{"formula": "Zn9Pd2Ca", "sg": "I41/amd", "xc": "DFT-r2SCAN", "mean atomic volume [Å³ per atom]": 15.8}
{"formula": "BeCd15Mg8Se16S8", "sg": "P1", "xc": "HSEsol", "mean atomic volume [Å³ per atom]": 25.4}
{"formula": "ScGeSe", "sg": "R-3m", "xc": "r2SCAN+rVV10", "mean atomic volume [Å³ per atom]": 23.4}
{"formula": "AlNdSrO4", "sg": "I4mm", "xc": "r2SCAN+rVV10", "mean atomic volume [Å³ per atom]": 12.2}
{"formula": "Ga7Zn16BiAg8S32", "sg": "I-42m", "xc": "r2SCANh", "mean atomic volume [Å³ per atom]": 20.9}
{"formula": "Pd2LaB2C", "sg": "I4/mmm", "xc": "DFT-r2SCAN", "mean atomic volume [Å³ per atom]": 13.4}
{"formula": "Cu3La", "sg": "Cmcm", "xc": "DFT-r2SCAN", "mean atomic volume [Å³ per atom]": 17.6}
{"formula": "Ti8Pb7GeO32", "sg": "Fmm2", "xc": "DFT-HSE06", "mean atomic volume [Å³ per atom]": 11.7}
{"formula": "Zr2In2N", "sg": "P-3m1", "xc": "DFT-r2SCAN", "mean atomic volume [Å³ per atom]": 18.6}
{"formula": "TaTlSe3", "sg": "Pnma", "xc": "HSE06+D3", "mean atomic volume [Å³ per atom]": 24.3}
{"formula": "InCuTe2", "sg": "I-42d", "experiment": "volume 29.33 Å³/atom (diffraction)", "xc": "DFT-r2SCAN", "mean atomic volume [Å³ per atom]": 30.3}
{"formula": "Ga5Cu3Tb2", "sg": "P-4m2", "xc": "DFT-r2SCAN", "mean atomic volume [Å³ per atom]": 17.2}